First-principles data

DFT (PBE) gives Y2Re4Si2BC (#12) a V/N of 15.9 Å³ per atom. BLYP gives a (11-20)-oriented surface of tantalum monosulfide (TaS) (#187) (8.2 Å thick film) an E_vac − EF of 3.44 eV. DFT-LDA gives a neutral O vacancy (5-fold site) in KLiMnO2 (C2/m) (30-atom cell) (remark: doubtful: the moment doesn't fit the electron count, so bands are partly filled on this k-mesh) a M_tot per cell of 28.16 μ_B and a largest single-site spin moment (m_max) of 4.112 μ_B. HSE06@PBE gives the (11-20) surface of Zn2SSe (R3m) (7.8 Å film) a conduction band minimum below the vacuum level of 3.32 eV. DFT (PBE) gives LaIr2As2 (#129) an E_f of -0.79 eV per atom. HSE06@PBE gives CdZn4STe4 (#44) a calculated VBM–CBM gap of 1.70 eV. DFT (PBE) predicts that Sc2InGaO6 (#146) has a unit cell dimension a of 5.330 Å and a lattice constant c of 14.38 Å. r2SCAN meta-GGA predicts that a (100)-oriented surface of Mn2Fe2Co (#12) (17.2 Å thick film) (remark: doubtful: it includes the strain energy of another functional's geometry) has a surface energy σ of 1.91 J/m^2. PBE+D3(BJ) predicts that an isolated sheet of TaIrS4 (#31) (1L) has a cleavage energy of 0.49 J/m^2. DFT (PBEsol) gives a (100)-oriented surface of GaAl2P3 (#44) (7.7 Å thick film) a mean distance to the closest neighbouring atom of 2.333 Å, a film thickness measured between the outermost atomic centers of 6.213 Å and a minimum distance between any two atoms of 2.319 Å. DFT-LDA predicts that a (001)-oriented surface of scheelite thorium orthogermanate (5.7 Å thick film) (remark: doubtful: it includes the strain energy of another functional's geometry) has a surface energy σ of 1.22 J/m^2. DFT (PBE) gives a (001)-oriented surface of high-temperature clinoenstatite (magnesium metasilicate) (#15) (7.4 Å thick film) a mean distance to the closest neighbouring atom of 1.696 Å, a film thickness measured between the outermost atomic centers of 6.175 Å and a minimum distance between any two atoms of 1.543 Å. DFT-LDA gives the (110) surface of ZrGeTe4 (Cmc21) (3.8 Å film) an ionization potential of 5.15 eV. DFT (PBE) gives a neutral vacancy on the W sublattice in tungsten hemicarbide (W2C) (#162) (27-atom host supercell) a density of states N(E) averaged over approximately EF ± 0.4 eV of 0.487 states/eV per atom. PET-MAD-S 1.6 (machine-learned potential) predicts that TaNb2CN2 (#44) has a B0 of 283 GPa. rev-vdW-DF2 gives an isolated sheet of SnGeSe2 (#26) (3L) a calculated VBM–CBM gap of 0.49 eV. HSE06@PBE predicts that the (001) surface of rock-salt YN (Fm-3m) (12.3 Å film) has an ionization potential of 3.95 eV. DFT (PBE) gives a P dopant on a Se site (site 3 of 3) in In2Ga2Se3Te (#156) (x_P = 8.33%) (remark: doubtful) a M_tot per cell of 0.099 μ_B and a largest single-site spin moment (m_max) of 0.013 μ_B. DFT (PBE) predicts that IrCoGeSi (#4) has a minimum distance between any two atoms of 2.376 Å. SevenNet-l3i5 (machine-learned potential) predicts that Ge3SSeTe (#156) (remark: doubtful: it relaxed to a cell whose proportions differ from the given one's by over 8%) has a minimum optical phonon frequency ω_min at the Γ point (imaginary modes negative) of 33.49 1/cm. Experiment gives Sb2Se3 (orthorhombic, Pbnm setting, Pnma) an ionisation energy of 5.13 eV ((100) face, XPS valence band edge and secondary electron cut-off). rev-vdW-DF2 gives an isolated sheet of diantimony triselenide (Sb2Se3) (#62) (3L) an ionization potential of 5.32 eV. SevenNet-l3i5 (machine-learned potential) predicts that a neutral vacancy on the O sublattice (1-fold site) in Bi2GeO5 (#36) (pure-element reservoirs, 32-atom supercell) has an E_form of 2.81 eV. HSE03 predicts that a sheet of Ge5SiP6 has a calculated VBM–CBM gap of 2.33 eV. HSE06@PBE gives the (110) surface of HfSnS4 (Imma) (5.1 Å film) a calculated VBM–CBM gap of 2.12 eV. PET-OMat-S (machine-learned potential) gives HfZrN2 (#187) (remark: without LO-TO splitting) a highest Γ-point phonon frequency of 626 1/cm. DFT (PBEsol) gives a neutral vacancy on the P sublattice (next to 4 In) in InAlP2 (#115) (-1% biaxial strain in the (001) plane, 32-atom supercell) an average outward relaxation of the first-neighbor shell around the defect of -0.247 Å and a maximum host-atom displacement of 0.247 Å. DFT (PBE) predicts that the (11-20) surface of LuYO3 (P3m1) (3.6 Å film) has an ionization potential of 4.72 eV. rVV10 gives a neutral vacancy on the Se sublattice (site 2 of 3) in NbWSe3Te (#156) (24-atom host supercell) an average outward relaxation of the first-neighbor shell around the defect of 0.220 Å and a maximum host-atom displacement of 0.327 Å. optB88-vdW predicts that 1T-PtSe2 (P-3m1) has a density of states N(E) averaged over approximately EF ± 0.2 eV of 0.193 states/eV per atom. r2SCAN meta-GGA gives P substituting for C (next to 2 Hf and 4 Ta) in HfTa3C4 (Pm-3m) (1 in 16) (remark: doubtful) a substitution energy E_sub of 1.83 eV. DFT (PBE) predicts that a P dopant on a Se site (site 1 of 2) in SnPtS2Se2 (#156) (substitution level 1/8) (remark: doubtful: it includes the strain energy of another functional's geometry) has a substitution energy E_sub of 1.47 eV. DFT (PBE) predicts that the (11-20) surface of In3AlN4 (P3m1) (5.1 Å film) has a conduction band minimum below the vacuum level of 4.65 eV.